Computed values

Formula; Symmetry; Case; Theory; Result; observed
δ-HfN; -; uniaxial [110] strain of +0.8%; DFT-r2SCAN; "average DOS within approximately ±0.2 eV of the Fermi level 0.298 states/eV per atom; average Fermi velocity 11.07 10⁵ m/s; unscreened plasma energy averaged over polarisation directions 9.310 eV; ρ0λ averaged over transport directions 6.537 10⁻¹⁶ Ω m²; E_strained − E_unstrained 0.884 meV per atom; applied uniaxial stress (σ > 0 for tension) 2.954 GPa"; HfN (Fm-3m): plasma energy = 8.09 eV (film, 295 K, Drude-Lorentz fit to published optical spectra)
KZnP; P63/mmc; -; rSCAN; theoretical direct band gap 1.318 eV; -